Simulation summary

## SrPbTi2O6 (P4/mmm), on the lattice of SrPbSn2O6
DFT (PBE) results
remark: doubtful
computed band gap: 1.60 eV
measured: Pb0.5Sr0.5TiO3 (alloy): optical gap 3.55 eV (film)

## Ba1 O3 Sn1 (C2/m), on the lattice of BaBiO3
DFT (PBE) results
computed band gap: 0.20 eV
measured: unstrained Ba1 O3 Sn1 (cubic perovskite, Pm-3m): band gap 2.99 eV (single crystal, 300 K, optical absorption)

## Al2 Ga1 P3 (Imm2), on the lattice of GaAl2As3
HSE06@PBE results
computed band gap: 2.29 eV

## GaAl2AsSb2 (Pm)
GW (G₀W₀@PBEsol) results
computed band gap: 0.99 eV

## Al2 La1 O6 Yb1 (P3̄m1)
HSE06 hybrid DFT results
remark: 4f levels left out
computed band gap: 5.14 eV

## marcasite-type RuAs2 (Pnnm), -0.75% uniaxial strain along [010]
GW (G₀W₀@PBE) results
computed band gap: 0.82 eV
measured: unstrained RuAs2 (Pnnm): band gap 0.8 eV

## hexagonal Na₃Sb
GW (G₀W₀@PBE) results
computed band gap: 1.01 eV
measured: band gap 1.1 eV (α)

## Cl2 Mn1 (P3̄m1), on the lattice of TiCl2
HSEsol results
computed band gap: 3.45 eV